Computed values

* trigonal ordered In0.75Ga0.25Te0.5Se0.5 in P3m1, (0001) biaxial strain, ε = +0.5%: HSE06 hybrid DFT calculated VBM–CBM gap 0.78 eV
* trigonal S5SeZn6 in P3m1, (0001) biaxial strain, ε = +1.5%: GLLB-SC calculated VBM–CBM gap 2.90 eV
* triclinic Mo3Nb in P-1: DFT (PBE) calculated VBM–CBM gap 0.00 eV
* Na3AsS4 in P-421c: HSE06@PBE calculated VBM–CBM gap 2.54 eV
* tetragonal Cs2Mg5Sn3 in I4/mmm: rSCAN calculated VBM–CBM gap 0.00 eV
* hexagonal ordered Si0.5Sn0.5 in P63/mmc: SCAN calculated VBM–CBM gap 0.00 eV
* monoclinic LuO9Ta3 in P21/m, (100)-plane biaxial strain: -2.25%, cell clamped out of plane: r2SCAN meta-GGA calculated VBM–CBM gap 4.10 eV
* trigonal HgPbSSe in P3m1: rev-vdW-DF2 calculated VBM–CBM gap 0.26 eV
* cubic Al3S4 in Fd-3m, under +1.12% shear between [001] and [110]: DFT (PBEsol) calculated VBM–CBM gap 0.00 eV
* monoclinic ordered Mg0.25Cd0.75S0.5Se0.5 in Cm, (001) biaxial strain, ε = -1%: WC calculated VBM–CBM gap 0.95 eV
* orthorhombic Na4O8SSe in F222, ε = -3.6% along [100], all other strain components zero: optB86b-vdW calculated VBM–CBM gap 4.12 eV
* La2Ti2O7 in Cmc21, -0.5% biaxial strain in the (010) plane: DFT (PBEsol) calculated VBM–CBM gap 2.79 eV [experimental value: unstrained La2Ti2O7 (monoclinic perovskite, P21): band gap = 3.8 eV]
* monoclinic magnesium metagermanate (MgGeO3) in C2/m, at the lattice parameters of MgSiO3: PBE0 calculated VBM–CBM gap 5.67 eV [experimental value: unstrained MgGeO3 (Pbca): optical gap = 5.68 eV (polycrystal, 295 K, diffuse reflectance)]
* orthorhombic ordered Hf0.25Zr0.5Ti0.25O2 in Pmm2: HSE06 hybrid DFT calculated VBM–CBM gap 3.78 eV
* hexagonal AsFH4 in P63mc: HSE06@PBE calculated VBM–CBM gap 5.96 eV
* WO3 in Im-3: DFT-LDA calculated VBM–CBM gap 0.52 eV [experimental value: WO3 (monoclinic, P21/c): band gap = 2.8 eV]
* monoclinic ordered In0.25Ga0.25Al0.5Sb in Pm, -1% uniaxial deformation along [001]: PBE0@PBE calculated VBM–CBM gap 1.41 eV
* rhombohedral ordered Ge0.25Si0.75 in R3m: GW (G0W0 from PBE) calculated VBM–CBM gap 1.07 eV
* tin diselenide (SnSe2), 2D form: DFT (PBEsol) (remark: doubtful) calculated VBM–CBM gap 0.75 eV
* trigonal As2Ge2Te5 in P-3m1, P-3m1-ordered, unlike-pair fraction 29%: DFT (PBEsol) calculated VBM–CBM gap 0.29 eV
* monoclinic hafnium diselenide (HfSe2) in P21/c, (100) biaxial strain, ε = +2%: DFT (PBEsol) calculated VBM–CBM gap 0.41 eV [experimental value: unstrained HfSe2 (P-3m1): band gap = 1.24 eV (300 K, transmittance and thermoreflectance)]
* monoclinic ordered Ta0.25Nb0.75S2 in C2/m, pressure: 5 GPa: DFT (PBEsol) calculated VBM–CBM gap 0.00 eV
* monoclinic Pt2SnTaTe8 in P2/m: LDA+SOC calculated VBM–CBM gap 0.00 eV
* tetragonal ordered K0.8Na0.2Cl in I4/m, pressure: 2 GPa: DFT (PBE) calculated VBM–CBM gap 5.30 eV